First-principles data

Ba₈Pd₁₅B (space group R3m, no. 160); r2SCAN; crystal density 8.47 g/cm³; energy relative to competing phases 75 meV/atom; atomisation energy per atom 4.06 eV atom⁻¹; DOS at the Fermi level 0.46 per eV per atom
orthorhombic stannous tungstate, neutral V_Sn defect; r2SCAN; net magnetic moment of the vacancy supercell relative to the pristine supercell 0.00 μB
CoNi7Si8 (space group P-1), (1-10) surface, no spin; r2SCAN; electron work function 4.55 eV
cadmium aluminum selenide (space group Fd3̄m, no. 227); a learned potential, on a structure that the potential relaxed and DFT didn't; volume of the MLFF-optimized structure without DFT optimization 22.26 Å³ per atom; formation energy from a machine-learning potential on its own relaxed structure without DFT relaxation -0.971 eV atom⁻¹; machine-learned force field energy above the hull of competing phases (MLFF-optimised geometry, not optimised by DFT) 35 meV/atom [measured: CdAl2Se4 (I-4): volume 25.20 Å³/atom (diffraction)]
MgSc₆C₂O₆ (space group Cmcm, no. 63); r2SCAN; crystal density 3.96 g/cm³; energy relative to competing phases 95 meV/atom; atomisation energy per atom 6.61 eV atom⁻¹
B-niobia (space group C2/c, no. 15); HSE06; calculated smallest valence-to-conduction band separation at the same k-point 4.16 eV [measured: Nb2O5 (orthorhombic, Pbam): band gap 3.5 eV]
AgScZrTiTe6 (space group P312), (0001) surface; the study of adsorption in HSE06+D4 (starting from r²SCAN's structures); HSE06-D4 Ead of H 1.03 eV; HSE06-D4 adsorption energy of CO -0.71 eV; E_ads(H) − E_ads(CO) (HSE06+D4) 1.73 eV
Ti₁₀O₁₉ (space group C2/m, no. 12); r2SCAN; area-weighted mean surface energy from the Wulff construction 0.76 J/m2; relative area of the most exposed facet family in the Wulff construction 36 %; flatness of the Wulff construction 1.12; elongation of the equilibrium crystal shape 1.09; degree of sphericity of the equilibrium crystal habit 0.85; formation energy of a 5-nanometer particle -3.214 eV atom⁻¹